LDA run on SnSiO4 (I-4), Ag substituting for Si, 1 in 5 finished: computed maximum gap around the Fermi energy = 1.686 eV, computed gap between the highest occupied and lowest unoccupied levels = 0.000 eV
GLLB-SC run on Ge2Si3C5 (P3m1), neutral C-on-Ge antisite (site 1 of 2), 40-atom cell finished: computed maximum gap around the Fermi energy = 2.574 eV, computed gap between the highest occupied and lowest unoccupied levels = 2.574 eV
r2SCAN+rVV10 run on ordered Mo₀.₅W₀.₅Se₂ (P-6m2, #187), neutral selenium vacancy (VSe) (next to 3 W), calculated in a cell of 24 atoms finished: computed maximum gap around the Fermi energy = 0.674 eV, computed gap between the highest occupied and lowest unoccupied levels = 0.674 eV; vs experimental value: Mo0.5W0.5Se2 (monolayer, P63/mmc): optical gap 1.57 eV (monolayer, 300 K, photoluminescence)
r2SCAN run on Sn₃Cd₃Cu₂O₈ (C2, #5), neutral tin vacancy (VSn) (site 1 of 2), calculated in a cell of 32 atoms finished: computed maximum gap around the Fermi energy = 0.512 eV, computed gap between the highest occupied and lowest unoccupied levels = 0.512 eV
HSEsol run on ZnPS₃ (C2/m, #12), chlorine substitutional on sulfur (ClS) (site 1 of 2), 1/18 substitution finished: computed maximum gap around the Fermi energy = 1.091 eV, computed gap between the highest occupied and lowest unoccupied levels = 0.820 eV, largest atomic spin magnetic moment = 0.245 Bohr magnetons; vs experimental value: undoped ZnPS3 (C2/m): band gap 3.5 eV
r2SCAN run on InAlP2 (P3m1), Zn substituting for Al, 25% Zn finished: computed maximum gap around the Fermi energy = 1.786 eV, computed gap between the highest occupied and lowest unoccupied levels = 0.000 eV; vs experimental value: Al0.5In0.5P (alloy, F-43m): smallest direct gap 2.61 eV (film, 6e+17 carriers per cm³, p-type cladding layer in laser structure, photoreflectance)
RPBE+D3 run on ordered Bi₂S₁.₅Te₁.₅ (Cm, #8) finished: computed maximum gap around the Fermi energy = 0.292 eV, computed gap between the highest occupied and lowest unoccupied levels = 0.292 eV; vs experimental value: Bi2S1.5Te1.5 (alloy, R-3m): band gap 0.2 eV (ARPES at 10-80 K)
HSE03 run on ordered Ca₃Sn₀.₅Ge₀.₅O (Fm-3m, #225) finished: computed maximum gap around the Fermi energy = 0.289 eV, computed gap between the highest occupied and lowest unoccupied levels = 0.289 eV